formula, space group, functional, remark, V/N [Å³ per atom], experimental value
rhombohedral ordered GaSe₀.₅S₀.₅, R3m, PET-OMat-S+D3(BJ) (machine-learned potential), -, 22.9, -
orthorhombic LiBC₅, Amm2, DFT-PBE, -, 9.3, -
monoclinic Lu₂Y₂S₅O, C2, DFT (r2SCAN), -, 22.4, -
orthorhombic NiCu₄La, Cmmm, PET-OMat-S (machine-learned potential), -, 15.4, -
hexagonal Al₄B₄N₄As₃P, P6̄m2, PBE+D3(BJ), -, 14.7, -
Si4GeC3, P-43m, optB88-vdW, -, 12.9, -
wurtzite AlAs, P6₃mc, r2SCAN+D3(BJ)-ATM, -, 22.6, AlAs (F-43m): volume 22.67 Å³/atom (diffraction)
triclinic CaGe₂O₅, -, MACE-MPA-0 (machine-learned potential), doubtful, 11.9, volume 11.35 Å³/atom (diffraction)
L12 MnPt3, Pm-3m, PET-OMat-S (machine-learned potential), -, 15.1, volume 14.83 Å³/atom (diffraction)
tetragonal ordered Ta₀.₅Nb₀.₅C, P4/mmm, MACE-MPA-0 (machine-learned potential), -, 11.3, -
orthorhombic Ge₅Si, Imm2, DFT (LDA), -, 21.4, -
trigonal BaSi₂, P3̄m1, DFT-PBE, -, 25.6, volume 25.20 Å³/atom (diffraction)
Cs2CdClF3, Immm, DFT-PBE, -, 26.1, -
cubic Cu, Fm3̄m, PBE+D3, -, 11.3, volume 11.81 Å³/atom (diffraction)
monoclinic ordered Sn₀.₅Ge₀.₅Te, Pm, DFT-PBE, -, 31.1, -
Mg4SSe3, P-6m2, PET-OMat-S (machine-learned potential), -, 24.3, -
trigonal ordered In₀.₅Ga₀.₅Se, P3̄m1, DFT (LDA), -, 26.0, -
orthorhombic ZrGeTe₄, Cmc2₁, DFT-PBE, -, 32.1, "volume 29.04 Å³/atom (150 K, diffraction)"
rhombohedral AlCuTe₂, R3̄m, SevenNet-l3i5 (machine-learned potential), -, 22.4, -
Zn3Ag, Imm2, PET-MAD-S 1.6 (machine-learned potential), -, 14.9, -
monoclinic ordered Sc₀.₆Ga₀.₄N, C2/m, DFT-PBEsol, -, 10.5, -
tetragonal IrNi, P4/mmm, SevenNet-0 (machine-learned potential), -, 12.7, -
monoclinic Ga₂TaScSi₂, C2, PET-OMAD-S (machine-learned potential), -, 15.9, -
cubic Zn₃Na₂Te₄, P4̄3m, DFT-PBEsol, -, 29.6, -